| crystal | space group | case | functional | remark | result | experiment |
|---|---|---|---|---|---|---|
| FeIn2S4 | I-42m | (101) surface, 4.9 Å thick film | DFT-r2SCAN | - | VBM depth below vacuum 5.2 eV | - |
| TiCu2Al | Fm-3m | (110) surface, 8.4 Å film | WC | - | calculated energy gap 0.0 eV | - |
| PbHfO3 | C2/m | (110) surface, 11.2 Å film | r2SCAN+rVV10 | doubtful: it includes the strain energy of another functional's geometry | surface energy σ 0.8 J m⁻² | - |
| ordered Mg0.5Hg0.5I | - | (11-20) film, thickness ≈ 8 Å, indices referred to the ordered cell, Cl substituted for the outermost I | rVV10 | - | average nearest-neighbour interatomic distance 2.732 Å; separation of the outermost nuclei along the surface normal 6.842 Å; d_NN between a substituted site and the rest of the film 2.391 Å | - |
| Au4Ba3Mg4 | Immm | neutral vacancy on the Au sublattice (next to 3 Ba and 6 Mg), 33-atom cell, μ_i = μ_i(pure element) | DFT-r2SCAN | - | defect formation enthalpy ΔH_f 2.2 eV | - |
| CuAl2-type CuIn2 | I4/mcm | - | PET-MAD-S 1.6 (machine-learned potential) | - | incompressibility 68 GPa | - |
| Cs2PdSe2 | Immm | - | r2SCAN+SOC | - | cell volume per atom 33 Å³ per atom | - |
| CrMoV2 | Fm-3m | (110) surface, 8.4 Å thick film | DFT-r2SCAN | - | surface energy σ 2.9 J m⁻² | - |
| Bi2CuTi4 | I4/mcm | (101) surface, 4.4 Å thick film | DFT-r2SCAN | - | average nearest-neighbour interatomic distance 2.604 Å; separation of the film's two opposite outermost atomic planes 3.927 Å; shortest nearest-neighbor distance 2.386 Å | - |
| LaYS2 | R-3m | (11-20) surface, 7.9 Å film | DFT-HSE06 | - | calculated energy gap 0.0 eV | - |
| CaCuGaPd | R3m | (11-20) surface, 4.3 Å thick film | r2SCAN+SOC | - | calculated energy gap 0.0 eV | - |
| La3Pt8Sc4Y | I4/mmm | - | PET-MAD-S 1.6 (machine-learned potential) | - | isotropic aggregate V_S 1.564 km/s; Debye temperature (elastic) 192.3 K | - |
| N2OSi2 | Cmc2_1 | Au-on-Si substitution, 1 of 16 replaced | mBEEF | - | calculated width of the largest electronic gap close to E_F 3.699 eV; calculated HOMO-LUMO energy gap ΔE_HL 0.852 eV | - |
| Ag2BaGeS4 | I222 | (001) surface, 8.0 Å thick film | DFT-PBEsol | - | electron affinity 3.6 eV | - |
| Ti3Pd7 | C2/m | - | PET-OMAD-S (machine-learned potential) | - | cell volume per atom 15 Å³ per atom | - |
| Ga2Se3 | C2/m | - | r2SCAN+D3(BJ) | - | cell volume per atom 25 Å³ per atom | Ga2Se3 (Cc): volume = 24.56 Å³/atom (diffraction) |
| IrMo6Pt | Pm-3 | Fe-on-Ir substitution, 1 of 4 replaced | DFT-PBEsol | - | density of states within about 0.4 eV of the Fermi energy 1.005 states/eV per atom; spin polarization around the Fermi energy -2.35 %; total magnetization of the cell 3.017 Bohr magnetons; largest atomic spin magnetic moment 2.188 Bohr magnetons | - |
| Al2As2Cs2O9 | P-1 | Si-on-As substitution, 1 of 4 replaced | DFT-HSE06 | - | a-axis length 5.116 Å; unit cell dimension b 7.301 Å; lattice parameter c 8.243 Å; mean dopant–neighbour distance over the 4 closest atoms 1.624 Å; ΔV_atom/V_atom -0.304 % | - |
| Hf3S2SeTe3 | - | sheet | TASK | - | electron affinity 4.2 eV | - |
| HfNb2Sn | P2_1/m | (010) surface, 7.2 Å thick film | DFT-PBEsol | - | surface energy σ 2.2 J m⁻² | - |
| Ca2N4SrW | Pmn2_1 | - | revM06 | - | calculated width of the largest electronic gap close to E_F 5.097 eV; calculated HOMO-LUMO energy gap ΔE_HL 5.097 eV | - |
| Ba3Ca8Sr3 | P-1 | neutral vacancy on the Ca sublattice (next to 2 Ba, 6 Ca and 4 Sr), 28-atom cell, μ_i = μ_i(pure element) | r2SCAN+rVV10 | - | defect formation enthalpy ΔH_f 1.1 eV | - |
| Mg4Zr5 | I4/mmm | - | DFT-r2SCAN | - | a-axis length 9.505 Å; lattice parameter c 4.472 Å; ρ 4.549 g/cm³; average nearest-neighbour interatomic distance 3.110 Å; shortest nearest-neighbor distance 3.106 Å | - |
| In2PtZr | P4/mmm | - | DFT-HSE06 | - | density of states within about 0.4 eV of the Fermi energy 0.352 states/eV per atom | - |